{"formula": "Co₂ReGa", "sg": "Fm-3m, cubic", "xc": "MACE-MPA-0 (machine-learned potential)", "remark": "without LO-TO splitting", "maximum zone-center phonon frequency (no LO-TO splitting) [1/cm]": 198}
{"formula": "wurtzite CdSe", "sg": "P63mc", "case": "+1% uniaxial strain along [0001]", "xc": "DFT-PBE", "remark": "without LO-TO splitting", "maximum zone-center phonon frequency (no LO-TO splitting) [1/cm]": 171}
{"formula": "α-LiAlO₂", "sg": "R-3m, rhombohedral", "xc": "rigid-ion Morse (force field)", "remark": "without LO-TO splitting", "maximum zone-center phonon frequency (no LO-TO splitting) [1/cm]": 849}
{"formula": "Pd₃P₂S₈", "sg": "P-3m1, trigonal", "case": "uniaxially strained by +3% along [1-100]", "experimental value": "unstrained Pd3P2S8 (P-3m1): highest zone-centre phonon 720 cm⁻¹ (Raman)", "xc": "PBE+D3(BJ)", "remark": "without LO-TO splitting", "maximum zone-center phonon frequency (no LO-TO splitting) [1/cm]": 699}
{"formula": "MgGeN₂", "sg": "R3m, rhombohedral", "case": "+1.6% biaxial strain parallel to (0001), zero out-of-plane strain", "xc": "DFT (r2SCAN)", "remark": "without LO-TO splitting", "maximum zone-center phonon frequency (no LO-TO splitting) [1/cm]": 817}
{"formula": "alpha-GeTe", "experimental value": "highest zone-centre phonon 122 cm⁻¹ (rhombohedral, A1 mode, Raman)", "xc": "DFT (r2SCAN)", "remark": "without LO-TO splitting", "maximum zone-center phonon frequency (no LO-TO splitting) [1/cm]": 158}
{"formula": "In₄P₂AsSb", "sg": "Cm, monoclinic", "xc": "MACE-MPA-0 (machine-learned potential)", "remark": "without LO-TO splitting", "maximum zone-center phonon frequency (no LO-TO splitting) [1/cm]": 292}
{"formula": "InAlNSb", "sg": "P3m1", "case": "-2% uniaxial strain along [0001]", "xc": "DFT-PBE", "remark": "without LO-TO splitting", "maximum zone-center phonon frequency (no LO-TO splitting) [1/cm]": 659}
{"formula": "rock-salt TiN", "sg": "Fm-3m", "case": "+1% biaxial strain in the (001) plane", "xc": "PET-MAD-S 1.6 (machine-learned potential)", "remark": "without LO-TO splitting", "maximum zone-center phonon frequency (no LO-TO splitting) [1/cm]": 544}
{"formula": "CsCl-type CoAl", "xc": "DFT-PBE", "remark": "without LO-TO splitting", "maximum zone-center phonon frequency (no LO-TO splitting) [1/cm]": 327}
{"formula": "LaMnCoGe₂", "sg": "I-4m2, tetragonal", "xc": "PET-OMat-S (machine-learned potential)", "remark": "not the ground state; without LO-TO splitting", "maximum zone-center phonon frequency (no LO-TO splitting) [1/cm]": 270}
{"formula": "MgCu2-type CaAl₂", "xc": "DFT-PBEsol", "remark": "without LO-TO splitting", "maximum zone-center phonon frequency (no LO-TO splitting) [1/cm]": 360}
{"formula": "SnGeO₄", "sg": "Cmmm, orthorhombic", "case": "strained +0.75% in shear between [100] and [001]", "xc": "MACE-MPA-0 (machine-learned potential)", "remark": "without LO-TO splitting", "maximum zone-center phonon frequency (no LO-TO splitting) [1/cm]": 733}
{"formula": "MgHgI₄", "sg": "P-4m2, tetragonal", "xc": "PBE+D3(BJ)", "remark": "without LO-TO splitting", "maximum zone-center phonon frequency (no LO-TO splitting) [1/cm]": 300}
{"formula": "NbWO₄", "sg": "Cmmm, orthorhombic", "xc": "PET-OMAD-S (machine-learned potential)", "remark": "without LO-TO splitting", "maximum zone-center phonon frequency (no LO-TO splitting) [1/cm]": 709}
{"formula": "L12 Pd₃Sn", "sg": "Pm-3m, cubic", "xc": "DFT-PBE", "remark": "without LO-TO splitting", "maximum zone-center phonon frequency (no LO-TO splitting) [1/cm]": 190}
{"formula": "In₂GaScAs₄", "sg": "P3m1, trigonal", "xc": "MACE-MPA-0+D3(BJ) (machine-learned potential)", "remark": "without LO-TO splitting", "maximum zone-center phonon frequency (no LO-TO splitting) [1/cm]": 251}
{"formula": "BeCdSSe", "sg": "R3m, rhombohedral", "xc": "DFT-PBEsol", "remark": "without LO-TO splitting", "maximum zone-center phonon frequency (no LO-TO splitting) [1/cm]": 581}
{"formula": "FePd", "sg": "R-3m", "xc": "MACE-MPA-0 (machine-learned potential)", "remark": "without LO-TO splitting", "maximum zone-center phonon frequency (no LO-TO splitting) [1/cm]": 225}
{"formula": "AlCu", "sg": "R-3m, rhombohedral", "case": "uniaxially strained by -1.2% along [0001]", "xc": "PET-OMat-S (machine-learned potential)", "remark": "without LO-TO splitting", "maximum zone-center phonon frequency (no LO-TO splitting) [1/cm]": 308}
{"formula": "Cd₂Zn₂S₃Se", "sg": "P3m1, trigonal", "xc": "RPBE", "remark": "without LO-TO splitting", "maximum zone-center phonon frequency (no LO-TO splitting) [1/cm]": 311}
{"formula": "NiAl₇", "sg": "I4/mmm, tetragonal", "xc": "DFT (r2SCAN)", "remark": "without LO-TO splitting", "maximum zone-center phonon frequency (no LO-TO splitting) [1/cm]": 378}
{"formula": "Hg₄SSe₂Te", "sg": "P3m1, trigonal", "xc": "MACE-MPA-0 (machine-learned potential)", "remark": "without LO-TO splitting", "maximum zone-center phonon frequency (no LO-TO splitting) [1/cm]": 227}
{"formula": "SrGaGeH", "sg": "P3m1, trigonal", "xc": "PET-OMat-S+D3(BJ) (machine-learned potential)", "remark": "without LO-TO splitting", "maximum zone-center phonon frequency (no LO-TO splitting) [1/cm]": 1157}